Lu₃Ag₂Al (P3̄m1, No. 164)
functional: GGA-PBEsol
DOS within ~0.2 eV of EF: 0.642 states/eV per atom
G_VRH: 30.58 GPa
Hill-averaged Young's modulus: 81.52 GPa
second-order elastic constant C11: 128.4 GPa
second-order elastic constant C12: 66.38 GPa
second-order elastic constant C13: 48.96 GPa

FeB₄ (Immm, No. 71)
functional: AM05
DOS within ~0.2 eV of EF: 0.197 states/eV per atom

TiAg₃ (P6₃/mmc, No. 194), -1% biaxial strain in the (0001) plane
functional: r2SCAN-L
DOS within ~0.2 eV of EF: 0.850 states/eV per atom
DOS spin polarization near EF: 38.80 %
largest local magnetic moment (spin contribution): 1.047 μ_B

Hf₂LiGa (Fm3̄m, No. 225), on the lattice of Hf2CuGa
functional: r²SCAN
DOS within ~0.2 eV of EF: 0.464 states/eV per atom
avg. Fermi velocity vF: 3.612 10⁵ m/s
isotropically averaged Drude plasma energy: 3.531 eV
ρ0λ averaged over transport directions: 18.03 10⁻¹⁶ Ω m²

Ta₂Pd (I4/mcm, No. 140)
functional: r²SCAN
DOS within ~0.2 eV of EF: 0.869 states/eV per atom
isotropically averaged Drude plasma energy: 3.673 eV
intraband plasma frequency ωp (E ∥ ab): 3.205 eV
intraband plasma energy for polarisation parallel to the c axis: 4.463 eV
ρ0λ averaged over transport directions: 12.89 10⁻¹⁶ Ω m²
product of resistivity and electron mean free path in the ab plane: 15.80 10⁻¹⁶ Ω m²

LaYAgZn (P4mm, No. 99)
functional: HSE
DOS within ~0.2 eV of EF: 0.717 states/eV per atom
avg. Fermi velocity vF: 3.671 10⁵ m/s

IrAg₃ (Cmmm, No. 65)
functional: PBEsol+SOC
DOS within ~0.2 eV of EF: 0.643 states/eV per atom
avg. Fermi velocity vF: 3.769 10⁵ m/s

InTlBi2 (I-42d)
functional: PBEsol+D3(BJ)
DOS within ~0.2 eV of EF: 0.180 states/eV per atom

NbSe₂ (P6₃/mmc, No. 194), on the lattice of CuSe2
functional: GGA-PBEsol
DOS within ~0.2 eV of EF: 0.989 states/eV per atom
isotropically averaged Drude plasma energy: 3.866 eV
intraband plasma frequency ωp (E ∥ ab): 3.891 eV
intraband plasma energy for polarisation parallel to the c axis: 3.815 eV
ρ0λ averaged over transport directions: 11.52 10⁻¹⁶ Ω m²
product of resistivity and electron mean free path in the ab plane: 11.87 10⁻¹⁶ Ω m²
measured: NbSe2 (P63/mmc): plasma energy = 2.71 eV (in the basal plane, from the integrated optical conductivity, on a single crystal); unstrained NbSe2 (P63/mmc): plasma energy = 1.21 eV (along c, conductivity sum rule to 8)

Zr3PdCu2Al3 (P-62m)
functional: HSE
DOS within ~0.2 eV of EF: 0.376 states/eV per atom
G_VRH: 73.74 GPa
Hill-averaged Young's modulus: 187.0 GPa
second-order elastic constant C11: 217.7 GPa
second-order elastic constant C12: 80.74 GPa
second-order elastic constant C13: 104.2 GPa

V₄Nb (R3̄m, No. 166)
functional: WC
DOS within ~0.2 eV of EF: 1.727 states/eV per atom

RuNiGe₂ (Fm3̄m, No. 225)
functional: LDA (VWN)
DOS within ~0.2 eV of EF: 0.899 states/eV per atom
avg. Fermi velocity vF: 3.697 10⁵ m/s

MgZnAl (F4̄3m, No. 216)
functional: r2SCAN+rVV10
DOS within ~0.2 eV of EF: 0.330 states/eV per atom
avg. Fermi velocity vF: 10.46 10⁵ m/s

NiSi₂ (Fm3̄m, No. 225), +2% uniaxial strain along [110]
functional: HSE
DOS within ~0.2 eV of EF: 0.238 states/eV per atom
avg. Fermi velocity vF: 7.408 10⁵ m/s
strain energy per atom: 1.011 meV atom⁻¹
uniaxial stress σ (positive in tension): 1.688 GPa

HfSnS₂Te₂ (P3m1, No. 156), +3% uniaxial strain along [11-20]
functional: r2SCAN+D3(BJ)
DOS within ~0.2 eV of EF: 0.159 states/eV per atom
uniaxial stress σ (positive in tension): 2.259 GPa

L12 Pt3Ag (Pm-3m), +0.8% uniaxial strain along [001]
functional: LDA
remark: doubtful
DOS within ~0.2 eV of EF: 0.887 states/eV per atom

TaW₂ (Cmcm, No. 63)
functional: GGA-PBEsol
DOS within ~0.2 eV of EF: 0.406 states/eV per atom

FeAs₂ (I4/mcm, No. 140)
functional: HISS
DOS within ~0.2 eV of EF: 0.396 states/eV per atom

ScTiCuGa (P4mm)
functional: HSE
DOS within ~0.2 eV of EF: 0.591 states/eV per atom
avg. Fermi velocity vF: 2.820 10⁵ m/s
G_VRH: 47.83 GPa
Hill-averaged Young's modulus: 124.9 GPa
second-order elastic constant C11: 133.9 GPa
second-order elastic constant C12: 91.28 GPa

Sn3Ge2Si3 (P3m1), at 0.5 GPa
functional: HSE
DOS within ~0.2 eV of EF: 0.097 states/eV per atom

WAlO₄ (Cmmm, No. 65), -1.5% uniaxial strain along [001]
functional: r2SCAN+SOC
DOS within ~0.2 eV of EF: 0.168 states/eV per atom

AgAl₄ (R3̄m, No. 166)
functional: GGA-PBEsol
DOS within ~0.2 eV of EF: 0.316 states/eV per atom

VWSb₄ (Cm, No. 8)
functional: HSE
DOS within ~0.2 eV of EF: 0.264 states/eV per atom

Au₄CuSi (Cmmm, No. 65), on the lattice of Au4CuGa
functional: HSE
DOS within ~0.2 eV of EF: 0.278 states/eV per atom

Mg₂La₃Sn (Cmmm, No. 65)
functional: HISS
DOS within ~0.2 eV of EF: 0.772 states/eV per atom

ordered Hf₀.₂₅Zr₀.₇₅C (Pm3̄m, No. 221)
functional: WC
DOS within ~0.2 eV of EF: 0.147 states/eV per atom

TiNi6In (P4/mmm), on the lattice of VNi6In
functional: SCAN
DOS within ~0.2 eV of EF: 0.797 states/eV per atom

La₂PdCuGe₂ (P6̄m2, No. 187), +1.6% uniaxial strain along [1-100]
functional: HISS
DOS within ~0.2 eV of EF: 0.330 states/eV per atom
strain energy per atom: 1.896 meV atom⁻¹
uniaxial stress σ (positive in tension): 1.775 GPa

Zr₂VFe₃ (R3̄m, No. 166), at 12 GPa
functional: r2SCAN+rVV10
remark: doubtful
DOS within ~0.2 eV of EF: 0.720 states/eV per atom
DOS spin polarization near EF: 21.50 %
largest local magnetic moment (spin contribution): 2.050 μ_B

PbGeTe₄ (I422, No. 97), +0.5% biaxial strain in the (001) plane
functional: LDA
DOS within ~0.2 eV of EF: 0.231 states/eV per atom
strain energy per atom: 0.351 meV atom⁻¹
average in-plane stress (tensile positive): 0.445 GPa

VRu₅ (Cmmm, No. 65)
functional: HISS
DOS within ~0.2 eV of EF: 0.711 states/eV per atom

Pd₃Rh (Pm3̄m, No. 221)
functional: LDA+SOC
DOS within ~0.2 eV of EF: 1.849 states/eV per atom